DFT results

GFN1-xTB (tight binding) run on Co4GeSi3 in R3, no. 146, (0001) plane strained biaxially by -0.75% finished: E_strained − E_unstrained = 1.032 meV per atom, average in-plane stress (tensile positive) = -1.966 GPa
PBE+D3(BJ) run on AlB2As3 in P-6m2, at 8 GPa finished: density of electronic states g(E) within roughly 0.4 eV on either side of the Fermi level = 0.262 states/eV per atom
RPBE run on monoclinic MnLi2O3, +1.5% uniaxial deformation along [100], cell otherwise fixed (remark: not the ground state) finished: maximum local spin moment = 2.669 μB [expt.: unstrained MnLi2O3 (C2/m): ordered moment 2.296 μB (single crystal, for Mn, 10 K, single-crystal neutron diffraction)]
LDA run on SiS2 in P4_2/nmc, no. 137 finished: volume = 20 Å3/atom [expt.: SiS2 (I-42d): volume 21.34 Å³/atom (diffraction)]